DFT results

compound  space group  system  measured  method  remark  result
(0 1 0) TiHfO4 surface  P21212, no. 18  10.2 Å thin film  -  DFT-PBEsol  -  E_vac − E_VBM 6.8 eV
In2AlGaP2As2  Fmm2  -  -  DFT-HSE06  -  computed electronic band gap 1.6 eV
alpha-WSi2  -  O(i)^0, supercell of 27 atoms, under silicon-rich conditions  -  DFT (LDA)  doubtful: it includes the strain energy of another functional's geometry  formation energy E_f 0.6 eV
(1 1 0) ZnTe surface  -  13.1 Å thin film  -  DFT-PBE  -  mean distance to the closest neighbouring atom 2.640 Å; film thickness (nucleus to nucleus) 11.33 Å; minimum distance between any two atoms 2.616 Å
Nb3TaN4  P-6m2, no. 187  V(Nb)^0 (site 1 of 2), 32-atom supercell, referenced to the pure elements  -  PET-OMAD-S (machine-learned potential)  -  formation energy E_f 3.0 eV
(11-20) CdLi4P2 surface  R-3m, no. 166  6.6 Å thin film  -  PET-MAD-S 1.6 (machine-learned potential)  -  surface formation energy 0.6 J/m2
(1 0 1) NiO surface  P42/mmc, no. 131  9.7 Å thin film  NiO (Fm-3m): work function 6.3 eV (photoemission spectroscopy)  DFT-PBEsol  -  vacuum work function 5.1 eV
Ag6Sc3Na3As4P2  P321, no. 150  Ag(As)^0 (next to 6 Ag and 3 Na), 36-atom supercell, referenced to the pure elements  -  SevenNet-l3i5 (machine-learned potential)  -  formation energy E_f 0.8 eV
Zn2SeTe  Cm, no. 8  O(i)^0, in-plane strain: -1.5% biaxial, plane: (11-20), cell size: 32 atoms, μ_i = μ_i(pure element)  -  DFT-PBEsol  -  formation energy E_f -0.2 eV
(11-20) Ga2InPAs2 surface  P3m1, no. 156  6.1 Å thin film  -  DFT-PBEsol  -  surface formation energy 0.7 J/m2
(1 1 0) AgSe surface  F-43m, no. 216  19.0 Å thin film  -  MACE-MPA-0 (machine-learned potential)  -  surface formation energy 0.2 J/m2
BaPbCaWO6  I-4  -  -  DFT-r2SCAN  -  atomic volume 14 Å³ per atom
AlPO4  I-4, no. 82  Al(P)^0, biaxial ε_∥ = -1% on (001), 30 atoms/cell  -  DFT-PBEsol  -  net spin magnetization integrated over the cell 2 μ_B; maximum atom-resolved spin moment 0.369 μ_B
GeSe  -  isolated sheet  -  DFT-PBEsol  -  electron affinity (EA) 3.5 eV
3C-SiC  F-43m  -  volume 10.35 Å³/atom (diffraction)  PET-OMat-S (machine-learned potential)  -  atomic volume 10 Å³ per atom
(0001) 4H-Ge surface  P63/mmc, no. 194  13.4 Å thick hydrogen-passivated film  -  DFT-PBEsol  -  E_vac − E_VBM 4.3 eV
In5AlSb6  Pmm2  neutral In vacancy (site 3 of 3), 24-atom cell, from the pure elements  -  PBE+D3  doubtful: it includes the strain energy of another functional's geometry  formation energy E_f 1.8 eV
argutite (GeO2)  -  (0 0 1) facet, 5.8 Å thin film  -  DFT (LDA)  -  electron affinity (EA) 6.2 eV
HfGeO4  Cmmm, no. 65  -  -  DFT-r2SCAN  -  hole effective mass (harmonic mean over directions) 1.710 m₀; isotropic shear modulus μ (Hill approximation) 123.2 GPa; VRH Young's modulus 315.2 GPa; Hill-averaged Poisson ratio 0.279; polycrystalline longitudinal sound velocity 7.106 km s⁻¹
(1 1 0) NiPtCo surface  I4mm, no. 107  3.7 Å thin film  -  DFT-PBEsol  -  vacuum work function 5.3 eV
Al5Ag  C2/m, no. 12  -  -  MACE-MPA-0 (machine-learned potential)  -  E_form 0.0 eV per atom
AlMoB MAB phase  -  V(Al)^0, 30-atom simulation cell  -  DFT-r2SCAN  -  density of states within about 0.4 eV of the Fermi energy 0.229 states/eV per atom
(0001) GaInO3 surface  R-3, no. 148  14.1 Å thin film  -  DFT (LDA)  -  electron affinity (EA) 5.0 eV
GaAlO3  R-3  (11-20) surface, 4.9 Å film  GaAlO3 (alloy, R-3c): band gap 6.45 eV (film, XPS energy-loss onset)  HSE06@PBE  -  computed minimum direct band gap 3.621 eV
Cu2LaSi2  I4/mmm, no. 139  -  -  DFT-PBEsol  -  atomic volume 17 Å³ per atom
(0001) Mg2YbSb2 surface  P-3m1, no. 164  14.8 Å thin film  -  r2SCAN+D3(BJ)  4f levels left out  electron affinity (EA) 2.5 eV
MoW3Se4Te4  Pm, no. 6  Ta(W) (next to 4 Se, 2 Te and 2 W), 1 out of 6  -  rVV10  -  substitutional energy -0.8 eV
BiSbSeTe2  Pm, no. 6  isolated sheet, number of layers: 2  -  HSE06@PBE  doubtful  E_vac − E_VBM 5.5 eV
(1 1 0) zinc-blende CdS surface  F-43m, no. 216  10.3 Å thin film  CdS (phase not stated): ionisation energy 6.7 eV (single crystal, (110) face, 1x1 surface)  DFT-r2SCAN  -  E_vac − E_VBM 6.2 eV
BaTeS2  P-421m, no. 113  -  -  DFT-PBEsol  doubtful  hole effective mass (harmonic mean over directions) 1.000 m₀
NbTaLi2O6  R3, no. 146  Li(Ta)^0, 40-atom simulation cell  -  DFT-r2SCAN  -  net spin magnetization integrated over the cell 4 μ_B; maximum atom-resolved spin moment 0.874 μ_B
Ru3Rh  Pm-3m  -  -  DFT-r2SCAN  -  transverse elastic wave velocity in the polycrystal 4.163 km s⁻¹; θ_D from elastic constants 575.4 K